DFT results

Calculations on GeO8SiSn2 [#5] with RPBE yield an E_f of -1.57 eV per atom. With r²SCAN+rVV10, we obtain for CaO8Sb2Sr2Zn2 [#139] an E_f of -1.96 eV per atom. With GGA-PBEsol, we obtain for Fe6NiPt [#123] an E_f of 0.01 eV per atom. With PBE+D3(BJ), we obtain for As2Sr2CaCu2O8 [I4/mmm] an E_f of -1.57 eV per atom. Calculations on B2CoMn [#11] with SevenNet-l3i5 (machine-learned potential) yield an E_f of -0.43 eV per atom. With WC, we obtain for C3HfNbTa [#156] (remark: doubtful: it includes the strain energy of another functional's geometry) an E_f of -0.80 eV per atom. With GGA-PBEsol, we obtain for LiS2Sb [#141] an E_f of -0.72 eV per atom. Calculations on Hf2Ti2N3 [R3m] with LDA yield an E_f of -2.07 eV per atom. Calculations on Cu5O6Zn [#164] with SevenNet-0 (machine-learned potential) yield an E_f of -0.58 eV per atom. Calculations on Ba2O6TiZr [#123] with r²SCAN (remark: doubtful: it includes the strain energy of another functional's geometry) yield an E_f of -3.51 eV per atom. With GGA-PBE, we obtain for Zr3Si3N8 [P-6] an E_f of -1.05 eV per atom. With GGA-PBE, we obtain for Ge4Ni3Pt [#123] (remark: doubtful: it includes the strain energy of another functional's geometry) an E_f of -0.05 eV per atom. With GGA-PBE, we obtain for C6Si3TaZr2 [#156] (remark: doubtful: it includes the strain energy of another functional's geometry) an E_f of -0.06 eV per atom. With PBE+D3(BJ), we obtain for GeSn2S3Se3 [P3m1] an E_f of -0.35 eV per atom. With PET-OMAD-S+D3(BJ) (machine-learned potential), we obtain for In4S2SeTe [#156] an E_f of -0.43 eV per atom. With PET-MAD-S 1.6 (machine-learned potential), we obtain for GeTe [#216] an E_f of 0.23 eV per atom. Measurements on GeTe (R3m) find a formation enthalpy of -7.8 kcal/mol (298 K). Calculations on Ti4V3N7 [C2/m] with WC (remark: doubtful: it includes the strain energy of another functional's geometry) yield an E_f of -1.56 eV per atom. With SevenNet-l3i5 (machine-learned potential), we obtain for BaSrTi2O6 [Fm-3m] an E_f of -3.11 eV per atom. Calculations on MgO2Sn [#99] with rev-vdW-DF2 yield an E_f of -1.96 eV per atom. Calculations on Sn2Zn3O5 [Imm2] with LAK (remark: doubtful: it includes the strain energy of another functional's geometry) yield an E_f of -1.62 eV per atom. Calculations on PdPt3Sn4Ti4 [#215] with GGA-PBEsol yield an E_f of -0.80 eV per atom. Calculations on GeN8Si5 [#82] with GGA-PBE yield an E_f of -0.83 eV per atom. Calculations on a sheet of NbReS4 with r²SCAN (remark: doubtful: it includes the strain energy of another functional's geometry) yield an E_f of -1.00 eV per atom. Calculations on AlTi [#47] (Pmmm ordering) with GGA-PBE yield an E_f of -0.20 eV per atom. Measurements on AlTi (P4/mmm) find a formation enthalpy of -80.2 kJ/mol, or -0.4156 eV/atom. With GGA-PBEsol, we obtain for Al2GaInO6 [#146] an E_f of -2.37 eV per atom. Calculations on BaCaHf2O6 [#25] with MACE-MPA-0 (machine-learned potential) yield an E_f of -3.47 eV per atom. With GGA-PBE, we obtain for CoGeIr5Si2 [#6] (remark: doubtful: it includes the strain energy of another functional's geometry) an E_f of -0.22 eV per atom. With GGA-PBEsol, we obtain for Al2O6SrTi [#155] an E_f of -2.91 eV per atom. Calculations on TiCrC [P3m1] with SevenNet-0 (machine-learned potential) yield an E_f of -0.45 eV per atom. Calculations on GaIn7Se7Te [#156] with r²SCAN+rVV10 yield an E_f of -0.61 eV per atom. With PET-MAD-S 1.6 (machine-learned potential), we obtain for GePb2 [#225] an E_f of 0.25 eV per atom. Calculations on Co5DyGe4Ni4 [#140] with GGA-PBE yield an E_f of -0.32 eV per atom.